Calculated properties

Formula & Symmetry & System & Method & Remark & Result & lab value \\
\hline
PtSBr2 & P21/m & -2% biaxial strain in the (100) plane & DFT-LDA & - & energy relative to the unstrained structure 3.570 meV atom⁻¹; mean biaxial stress (tension positive) -1.298 GPa & - \\
SiO$_{2}$ & Cc, no. 9 & +0.8% isotropic strain within the (010) plane & r2SCAN meta-GGA & without LO-TO splitting & highest phonon wavenumber at q = 0 (without LO–TO splitting) 1251 cm⁻¹ & unstrained SiO2 (rutile (stishovite), P42/mnm): highest zone-centre phonon = 967 cm⁻¹ (Raman scattering) \\
GdSnS & P4/nmm & - & MS-PBEl & - & magnetic moment 2.37 μB per atom & - \\
ZnO & I4cm & - & CHGNet 0.3.0 (machine-learned potential) & - & volume per atom 13.9 Å3/atom & ZnO (P63mc): volume = 11.80 Å³/atom (diffraction) \\
RbRhTe$_{2}$ & R3m, no. 160 & - & HSE06 hybrid DFT & - & calculated E$_{g}$ 1.06 eV & - \\
Cu2ZnGeTe4 & I-42m & - & DFT (PBEsol) & without LO-TO splitting & highest phonon wavenumber at q = 0 (without LO–TO splitting) 221 cm⁻¹ & - \\
Sc4P3Se & Pm-3m & - & BEEF-vdW & - & E$_{form}$ -1.55 eV atom⁻¹ & - \\
LaRh$_{2}$B$_{2}$C & I4/mmm, no. 139 & - & r2SCAN meta-GGA & - & calculated E$_{g}$ 0.00 eV & - \\
Nb3S5Te & Cm & - & mBEEF & - & calculated E$_{g}$ 0.00 eV & - \\
W$_{2}$B & I4/mcm, no. 140 & [100] axis strained uniaxially by +3% & PET-OMAD-S (machine-learned potential) & - & softest optical mode frequency at q = 0 (negative if unstable) 14.13 cm⁻¹ & - \\
Mn$_{3}$Ge & P6$_{3}$/mmc, no. 194 & - & AM05 & - & volume per atom 11.5 Å3/atom & - \\
HfNb$_{3}$C$_{4}$ & Pm$\bar{3}$m, no. 221 & - & HSE06 hybrid DFT & - & softest optical mode frequency at q = 0 (negative if unstable) 192.0 cm⁻¹ & - \\